Calculated properties

A neutral S vacancy in a sheet of WSSe (36-atom cell) was studied in HSE06 hybrid DFT (remark: doubtful), where its electron affinity (EA) equals 3.54 eV.

a (11-20)-oriented YbBaPBr surface in R3m (8.9 Å film) was studied in HSEsol (remark: 4f levels left out), where its computed direct band gap equals 1.848 eV.

Within DFT-LDA, a (100)-oriented ZrHfN surface in Pmn21 (8.2 Å film) is found to have an electron work function of 2.92 eV.

Within DFT (PBEsol), GaZnMgCuS4 in I-4 is found to have a hole effective mass (harmonic mean over directions) of 0.551 m_e, a highest Γ-point phonon frequency of the simulation cell of 371.6 cm^-1 and a mixing enthalpy with respect to I-42m CuZn2GaS4 and I-42m CuMg2GaS4 of 1.012 meV per atom.

A neutral Sb vacancy (site 3 of 3) in BiSb3Se3Te3 in Cm (30-atom cell) was studied in rev-vdW-DF2, where its average outward relaxation of the first-neighbor shell around the defect equals 0.117 Å and its largest displacement magnitude among host-lattice atoms equals 0.214 Å.

Within DFT (PBE), VNb3C2 in P3m1 is found to have a computed HOMO-LUMO gap of 0.000 eV.

Within DFT-LDA, smithsonite (ZnCO3) in R-3c is found to have a computed maximum bandgap in the neighbourhood of the Fermi energy of 3.574 eV and a computed HOMO-LUMO gap of 3.574 eV.

anhydrite (calcium sulphate) was studied in r2SCAN meta-GGA, where its ΔEf equals -2.44 eV/atom. Experiment gives CaSO4 (Cmcm) a formation enthalpy of -1434 kJ/mol (high-temperature oxide melt solution calorimetry).

A two-dimensional crystal of 1T-platinum(IV) selenide in P-3m1 (2 layers) was studied in MS2, where its IP equals 4.98 eV.

Within PET-MAD-S 1.6 (machine-learned potential), Al4N3F3 in C2 (remark: without LO-TO splitting) is found to have a maximum zone-center phonon frequency (no LO-TO splitting) of 852 cm^-1.

The (110) surface of zinc-blende GaN in F-43m (6.4 Å film) was studied in PBEsol+D3(BJ), where its electron affinity (EA) equals 4.16 eV. As measured, GaN (P63mc) has an electron affinity of 4.1 eV.

A two-dimensional crystal of Fe2AsPTe6 was studied in RPBE (remark: doubtful), where its electron work function equals 4.63 eV.

Within r2SCAN meta-GGA, As substituting for Sn in SnSi5 in P3m1 (1 in 4) is found to have a substitution energy of -0.09 eV.

Within PET-OMat-S (machine-learned potential), a bismuth substitutional on magnesium (BiMg) in HfIn2MgO6 in P-3m1 (1 in 4) is found to have a substitution energy of 2.17 eV.

Within DFT (PBE), a (10-10)-oriented TaSiC2 surface in P63mc (5.6 Å film) is found to have a mean NN distance of 1.896 Å, a slab thickness between the outermost nuclei of 5.148 Å and a shortest interatomic distance d_min of 1.826 Å.

a (10-10)-oriented WZ aluminium arsenide surface (3.5 Å film) was studied in LAK (remark: doubtful: it includes the strain energy of another functional's geometry), where its specific surface energy equals 0.60 J/m^2.

Within r2SCAN+SOC, a neutral tantalum antisite on the tungsten site (TaW) in WTaN2 in Pmm2 (32-atom cell) is found to have an electronic density of states near the Fermi level (within about 0.4 eV) of 0.339 states/eV per atom.

WMoIr2O10 in Cm was studied in DFT-LDA, where its ΔEf equals -1.73 eV/atom.

Within non-SCC DFTB+LJ (tight binding), a two-dimensional crystal of r-boron nitride in R3m (1 layer) is found to have a computed direct band gap of 3.939 eV. Experimentally, BN (hexagonal (layered), P63/mmc) has a smallest direct gap of 6.42 eV (film, 300 K, photocurrent excitation spectroscopy).

Within DFT (PBEsol), a silicon substitutional on arsenic (SiAs) (site 2 of 4) in AlIn3As4 in R3m (6.25% Si) is found to have an a-axis lattice constant of 4.220 Å, a unit cell dimension c of 41.67 Å, an average bond length at the dopant site (4 nearest neighbors) of 2.520 Å and a relative change in volume per atom of -0.206 %.

a (001)-oriented Mo2WSi6 surface in C222 (19.7 Å film) was studied in DFT (PBEsol), where its electron work function equals 4.27 eV.

Within DFT (PBEsol), a neutral arsenic antisite on the aluminum site (AsAl) (next to 1 As and 3 Sb) in Al4As2SbP in R3m (32-atom cell, from the pure elements) (remark: doubtful: it includes the strain energy of another functional's geometry) is found to have an E_f of 1.49 eV.

A two-dimensional crystal of ZrSeS was studied in HSE06@PBE, where its IP equals 6.33 eV.

Within DFT (PBE), TaHfC2 in R-3m is found to have an electronic density of states near the Fermi level (within about 0.4 eV) of 0.265 states/eV per atom.

A neutral In interstitial in CuPt-ordered InGaAs2 in R3m (28-atom cell) was studied in DFT (PBE), where its computed HOMO-LUMO gap equals 0.000 eV.

A neutral hafnium vacancy (VHf) in ZrHfN2 in P-3m1 (32-atom cell, from the pure elements) was studied in r2SCAN meta-GGA, where its E_f equals 4.04 eV.

Within r2SCAN meta-GGA, a neutral tungsten vacancy (VW) in W2TaC3 in P-6m2 (24-atom cell) is found to have an electronic density of states near the Fermi level (within about 0.4 eV) of 0.352 states/eV per atom.

Within DFT (PBE), a (100)-oriented NiPtFe surface in Imm2 (6.7 Å film) is found to have an electronic density of states near the Fermi level (within about 0.2 eV) of 0.916 states/eV per atom, a spin polarization near the Fermi level of -51.34 % and a largest atomic spin magnetic moment of 3.115 Bohr magnetons.

a (11-20)-oriented GaNbC2 surface in P-3m1 (3.5 Å film) was studied in DFT (PBE) (remark: doubtful: it includes the strain energy of another functional's geometry), where its specific surface energy equals 1.74 J/m^2.

Ge2TeS in Pm was studied in DFT (PBEsol), where its average volume per atom equals 23.8 A^3/atom.

Within r2SCAN+D4, Cs6TeSF2 in Fm-3m is found to have an average volume per atom of 37.6 A^3/atom.

Cd4TeS3 in P-43m was studied in PET-OMat-S (machine-learned potential), where its bulk elastic modulus equals 47 GPa.